TiTaNb₂ (P4mm, no. 99) | DFT (PBEsol) | average volume per atom: 17.2 Å³ per atom
HfNi₂Si₂ (I4/mmm, no. 139) | DFT-LDA | average volume per atom: 12.9 Å³ per atom
CaGe (Cmcm, no. 63) | PET-OMat-S (machine-learned potential) | average volume per atom: 25.1 Å³ per atom
hcp Zn (P63/mmc) | revPBE+D3(BJ) | average volume per atom: 14.0 Å³ per atom; vs observed: volume 15.21 Å³/atom (diffraction)
CdZnSe₂ (P-4m2, no. 115) | DFT-LDA | average volume per atom: 24.7 Å³ per atom
AgAl₃ (Pm-3m, no. 221) | DFT-LDA | average volume per atom: 16.0 Å³ per atom
Hf₂NbCN₂ (P3m1, no. 156) | PET-OMat-S (machine-learned potential) | average volume per atom: 11.7 Å³ per atom
Hg2TeS (P-4m2) | DFT-LDA | average volume per atom: 28.8 Å³ per atom
fcc La (Fm-3m, no. 225) | DFT (PBE) | average volume per atom: 36.8 Å³ per atom; vs observed: volume 37.03 Å³/atom (diffraction)
delafossite CuGaO₂ | DFT (PBEsol) | average volume per atom: 10.9 Å³ per atom; vs observed: volume 11.32 Å³/atom (diffraction)
B1 TiC, (001) plane strained biaxially by -1.2% | MACE-MPA-0 (machine-learned potential) | average volume per atom: 10.0 Å³ per atom; vs observed: unstrained TiC (Fm-3m): volume 10.13 Å³/atom (diffraction)
NbTaRuC (P-6m2) | PET-MAD-S 1.6 (machine-learned potential) | average volume per atom: 13.8 Å³ per atom
body-centered tetragonal In, under 2 GPa | DFT-LDA | average volume per atom: 23.7 Å³ per atom; vs observed: In (I4/mmm) at ambient pressure: volume 26.14 Å³/atom (diffraction)
BeZnS₂ (P-4m2, no. 115) | DFT (PBEsol) | average volume per atom: 16.6 Å³ per atom
anatase TiO2 (I41/amd), at 1.5 GPa | DFT (PBEsol) | average volume per atom: 11.3 Å³ per atom; vs observed: TiO2 (I41/amd) at ambient pressure: volume 11.17 Å³/atom (diffraction)
Ga₄Sb₃P (P-43m, no. 215) | DFT (PBE) | average volume per atom: 27.6 Å³ per atom
HfTiN₂ (R3m, no. 160) | DFT (PBEsol) | average volume per atom: 13.1 Å³ per atom
MgZnO₂ (P3m1, no. 156), (0001) plane strained biaxially by +1.5% | DFT-LDA | average volume per atom: 11.7 Å³ per atom
Hg₂Ge (Fm-3m, no. 225) | DFT (PBE) | average volume per atom: 25.7 Å³ per atom
LaAl₆ (Pm-3m, no. 221) | DFT (r2SCAN) | average volume per atom: 31.4 Å³ per atom
K2Li2TeS (Imma) | PET-OMAD-S (machine-learned potential) | average volume per atom: 25.3 Å³ per atom
half-Heusler LiMgP (F-43m) | DFT (PBEsol) | average volume per atom: 17.8 Å³ per atom
Ti₂CuAl (P4/mmm, no. 123) | EAM (force field) | average volume per atom: 16.0 Å³ per atom
normal spinel MgAl₂O₄, uniaxial strain ε = -2% along [001] | DFT (PBEsol) | average volume per atom: 9.5 Å³ per atom; vs observed: unstrained MgAl2O4 (Fd-3m): volume 9.45 Å³/atom (diffraction)
Nb (Im-3m) | DFT (PBEsol) | average volume per atom: 17.4 Å³ per atom; vs observed: volume 17.98 Å³/atom (diffraction)
HgZnSeTe (R3m, no. 160) | DFT-LDA | average volume per atom: 27.2 Å³ per atom
Li2MgAg3 (P-3m1) | PBE+D4 | average volume per atom: 16.4 Å³ per atom
RuAl₂ (P4/mmm, no. 123) | DFT (PBE) | average volume per atom: 17.1 Å³ per atom
CoPtAgAl3 (P4mm) | DFT (PBEsol) | average volume per atom: 13.8 Å³ per atom
KLiTe (P4/nmm, no. 129), under 2 GPa | vdW-DF-C09 | average volume per atom: 27.0 Å³ per atom; vs observed: KLiTe (P4/nmm) at ambient pressure: volume 30.12 Å³/atom (diffraction)
diamond-cubic Ge (Fd-3m, no. 227), under 3 GPa | GFN1-xTB (tight binding) | average volume per atom: 23.5 Å³ per atom; vs observed: Ge (Fd-3m) at ambient pressure: volume 22.63 Å³/atom (diffraction)
MoWN₂ (P-6m2, no. 187) | DFT (PBEsol) | average volume per atom: 10.0 Å³ per atom